First-principles data

Within r²SCAN, Lu2O3 (lutetium(III) oxide) (Ia-3) is found to have a lattice thermal conductivity along the a axis at 300 K from the Boltzmann transport equation with r2SCAN of 13.77 W/(m·K), a κph(300 K) parallel to b from the Peierls–Boltzmann equation at the r²SCAN level of 13.77 W/(m·K), a c-axis lattice thermal conductivity at 300 K from the Boltzmann transport equation with r2SCAN of 13.77 W/(m·K), a phonon mean free path at 50% cumulative lattice thermal conductivity at 300 K (BTE, r2SCAN) of 159.2 nm, an isotopically pure average lattice thermal conductivity at 300 K (r2SCAN, BTE) of 13.82 W/(m·K) and a r2SCAN BTE 4ph share of heat-carrying phonon scattering at T = 300 K of 3.0 %. In experiments on it, the thermal conductivity is 12.5 W/(m K) (cubic) and the thermal conductivity is 12.5 W/(m K) (bixbyite, 303 K, undoped).

La4Ti3O12 (R-3) was studied in r²SCAN, where its lattice thermal conductivity along the a axis at 300 K from the Boltzmann transport equation with r2SCAN equals 2.88 W/(m·K), its κph(300 K) parallel to b from the Peierls–Boltzmann equation at the r²SCAN level equals 2.88 W/(m·K), its c-axis lattice thermal conductivity at 300 K from the Boltzmann transport equation with r2SCAN equals 2.65 W/(m·K), its phonon mean free path at 50% cumulative lattice thermal conductivity at 300 K (BTE, r2SCAN) equals 24.0 nm, its isotopically pure average lattice thermal conductivity at 300 K (r2SCAN, BTE) equals 2.80 W/(m·K) and its r2SCAN BTE 4ph share of heat-carrying phonon scattering at T = 300 K equals 12.1 %.

CdCs2GeSe4 (I-42m) was studied in r2SCAN+rVV10, where its lattice thermal conductivity along the a axis at 300 K from the Boltzmann transport equation with r2SCAN equals 0.76 W/(m·K), its κph(300 K) parallel to b from the Peierls–Boltzmann equation at the r²SCAN level equals 0.76 W/(m·K), its c-axis lattice thermal conductivity at 300 K from the Boltzmann transport equation with r2SCAN equals 2.13 W/(m·K), its phonon mean free path at 50% cumulative lattice thermal conductivity at 300 K (BTE, r2SCAN) equals 9.3 nm, its isotopically pure average lattice thermal conductivity at 300 K (r2SCAN, BTE) equals 1.23 W/(m·K) and its r2SCAN BTE 4ph share of heat-carrying phonon scattering at T = 300 K equals 12.2 %.

rhombohedral Sb2Te3 (R-3m) was studied in r2SCAN+D4, where its lattice thermal conductivity along the a axis at 300 K from the Boltzmann transport equation with r2SCAN equals 1.94 W/(m·K), its κph(300 K) parallel to b from the Peierls–Boltzmann equation at the r²SCAN level equals 1.94 W/(m·K), its c-axis lattice thermal conductivity at 300 K from the Boltzmann transport equation with r2SCAN equals 0.61 W/(m·K), its r2SCAN BTE 4ph share of heat-carrying phonon scattering at T = 300 K equals 9.0 %, its phonon mean free path at 50% cumulative lattice thermal conductivity at 300 K (BTE, r2SCAN) equals 15.9 nm and its isotopically pure average lattice thermal conductivity at 300 K (r2SCAN, BTE) equals 1.50 W/(m·K). Experiment gives it a thermal conductivity of 0.96 W/(m K) (single crystal, in the basal plane, 298 K, lattice part, p-type) and a thermal conductivity of 1 W/(m K) (along c, bulk, approximate).

Within r²SCAN, CdAg2GeS4 (Pna21) is found to have a lattice thermal conductivity along the a axis at 300 K from the Boltzmann transport equation with r2SCAN of 0.46 W/(m·K), a κph(300 K) parallel to b from the Peierls–Boltzmann equation at the r²SCAN level of 0.51 W/(m·K), a c-axis lattice thermal conductivity at 300 K from the Boltzmann transport equation with r2SCAN of 0.56 W/(m·K), a phonon mean free path at 50% cumulative lattice thermal conductivity at 300 K (BTE, r2SCAN) of 30.8 nm, an isotopically pure average lattice thermal conductivity at 300 K (r2SCAN, BTE) of 0.51 W/(m·K) and a r2SCAN BTE 4ph share of heat-carrying phonon scattering at T = 300 K of 22.9 %.

GeSi5 (Pmma) was studied in r2SCAN+rVV10, where its lattice thermal conductivity along the a axis at 300 K from the Boltzmann transport equation with r2SCAN equals 69.94 W/(m·K), its κph(300 K) parallel to b from the Peierls–Boltzmann equation at the r²SCAN level equals 64.13 W/(m·K), its c-axis lattice thermal conductivity at 300 K from the Boltzmann transport equation with r2SCAN equals 32.75 W/(m·K), its phonon mean free path at 50% cumulative lattice thermal conductivity at 300 K (BTE, r2SCAN) equals 352.6 nm, its isotopically pure average lattice thermal conductivity at 300 K (r2SCAN, BTE) equals 60.86 W/(m·K) and its r2SCAN BTE 4ph share of heat-carrying phonon scattering at T = 300 K equals 5.0 %.

Within r²SCAN, CaFe2O4-type strontium yttrate is found to have a lattice thermal conductivity along the a axis at 300 K from the Boltzmann transport equation with r2SCAN of 3.11 W/(m·K), a κph(300 K) parallel to b from the Peierls–Boltzmann equation at the r²SCAN level of 7.19 W/(m·K), a c-axis lattice thermal conductivity at 300 K from the Boltzmann transport equation with r2SCAN of 2.93 W/(m·K), a phonon mean free path at 50% cumulative lattice thermal conductivity at 300 K (BTE, r2SCAN) of 19.0 nm, an isotopically pure average lattice thermal conductivity at 300 K (r2SCAN, BTE) of 4.42 W/(m·K) and a r2SCAN BTE 4ph share of heat-carrying phonon scattering at T = 300 K of 10.8 %. Experimentally, it has a thermal conductivity of 7.6 W/(m K) (polycrystal, 300 K, 98.8% dense, laser flash) and a thermal conductivity of 7.6 W/(m K) (polycrystal, 99% dense, 300 K, laser flash with DSC heat capacity).

Within r²SCAN, MgScCrS4 (Imma) (remark: without scattering by spins) is found to have a lattice thermal conductivity along the a axis at 300 K from the Boltzmann transport equation with r2SCAN of 13.96 W/(m·K), a κph(300 K) parallel to b from the Peierls–Boltzmann equation at the r²SCAN level of 13.21 W/(m·K), a c-axis lattice thermal conductivity at 300 K from the Boltzmann transport equation with r2SCAN of 13.09 W/(m·K), an isotopically pure average lattice thermal conductivity at 300 K (r2SCAN, BTE) of 13.53 W/(m·K) and a lattice thermal conductivity along the most conductive direction at 300 K (BTE, r2SCAN) of 13.96 W/(m·K).

Within r²SCAN, AgGaO2 (Pna21) is found to have a lattice thermal conductivity along the a axis at 300 K from the Boltzmann transport equation with r2SCAN of 0.75 W/(m·K), a κph(300 K) parallel to b from the Peierls–Boltzmann equation at the r²SCAN level of 1.03 W/(m·K), a c-axis lattice thermal conductivity at 300 K from the Boltzmann transport equation with r2SCAN of 0.89 W/(m·K), a phonon mean free path at 50% cumulative lattice thermal conductivity at 300 K (BTE, r2SCAN) of 2.2 nm, an isotopically pure average lattice thermal conductivity at 300 K (r2SCAN, BTE) of 0.89 W/(m·K) and a r2SCAN BTE 4ph share of heat-carrying phonon scattering at T = 300 K of 32.2 %.

SnHfO4 (Pmn21) was studied in r²SCAN, where its lattice thermal conductivity along the a axis at 300 K from the Boltzmann transport equation with r2SCAN equals 32.36 W/(m·K), its κph(300 K) parallel to b from the Peierls–Boltzmann equation at the r²SCAN level equals 16.38 W/(m·K), its c-axis lattice thermal conductivity at 300 K from the Boltzmann transport equation with r2SCAN equals 18.23 W/(m·K), its phonon mean free path at 50% cumulative lattice thermal conductivity at 300 K (BTE, r2SCAN) equals 72.8 nm, its isotopically pure average lattice thermal conductivity at 300 K (r2SCAN, BTE) equals 22.75 W/(m·K) and its r2SCAN BTE 4ph share of heat-carrying phonon scattering at T = 300 K equals 3.9 %.

Within r2SCAN+rVV10, InGaAs2 (Pna21) is found to have a lattice thermal conductivity along the a axis at 300 K from the Boltzmann transport equation with r2SCAN of 14.26 W/(m·K), a κph(300 K) parallel to b from the Peierls–Boltzmann equation at the r²SCAN level of 15.17 W/(m·K), a c-axis lattice thermal conductivity at 300 K from the Boltzmann transport equation with r2SCAN of 14.54 W/(m·K), a phonon mean free path at 50% cumulative lattice thermal conductivity at 300 K (BTE, r2SCAN) of 277.0 nm, an isotopically pure average lattice thermal conductivity at 300 K (r2SCAN, BTE) of 14.72 W/(m·K) and a r2SCAN BTE 4ph share of heat-carrying phonon scattering at T = 300 K of 10.2 %. Experiment gives In0.5Ga0.5As (alloy, F-43m) a thermal conductivity of 0.05 W/(cm K) (polycrystal, lattice part, minimum of the alloy series).

In11YN12 (P3m1) was studied in r2SCAN+rVV10 (remark: without scattering by electrons; metallic, and in good metals electrons carry most of the heat; the lattice part leaves out scattering by electrons, so may be too high), where its lattice thermal conductivity along the a axis at 300 K from the Boltzmann transport equation with r2SCAN equals 59.74 W/(m·K), its κph(300 K) parallel to b from the Peierls–Boltzmann equation at the r²SCAN level equals 59.74 W/(m·K), its c-axis lattice thermal conductivity at 300 K from the Boltzmann transport equation with r2SCAN equals 30.95 W/(m·K), its isotopically pure average lattice thermal conductivity at 300 K (r2SCAN, BTE) equals 50.54 W/(m·K) and its lattice thermal conductivity along the most conductive direction at 300 K (BTE, r2SCAN) equals 59.74 W/(m·K).